At the r2SCAN level, CsInCl3 in R-3 shows a theoretical VBM–CBM gap of 1.94 eV. In the lab, CsInCl3 (charge-ordered distorted double perovskite, I4/m) shows an optical gap of 2.9 eV (300 K, optical absorbance in diamond anvil cell).

At the vdW-DF2 level, Nb8Cd in I4/mmm shows a theoretical VBM–CBM gap of 0.00 eV.

According to PBEsol, trigonal CuPdAu₇ in #163 has a theoretical VBM–CBM gap of 0.00 eV.

At the r2SCAN level, monoclinic Ca₂HfBiO₆ in #12 shows a theoretical VBM–CBM gap of 0.00 eV.

According to r2SCAN, rhombohedral IrCo₃Pt in #160 has a theoretical VBM–CBM gap of 0.00 eV.

At the HSE06 level, tetragonal Y₃Co₂Zn in #123 shows a theoretical VBM–CBM gap of 0.00 eV.

According to PBEsol+D3(BJ), monoclinic C₈H₆Se₂ in #14 (at 3 GPa) has a theoretical VBM–CBM gap of 1.92 eV.

According to PBEsol+D3, cubic Au₂CuIn in #225 has a theoretical VBM–CBM gap of 0.00 eV.

According to AM05, monoclinic Mn₂RhSe₄ in #12 (spins up-up-down) has a theoretical VBM–CBM gap of 0.00 eV.

At the r2SCAN level, cubic Rb₂MgMnF₆ in #225 (spins alternating (111) planes) shows a theoretical VBM–CBM gap of 4.41 eV.

At the rev-vdW-DF2 level, GeIn4STe6 in P-3m1 (on the lattice of GeSb4STe6) shows a theoretical VBM–CBM gap of 0.00 eV.

According to HSE06, tetragonal Tl₄CdHgSi₂Te₈ in #111 has a theoretical VBM–CBM gap of 1.15 eV.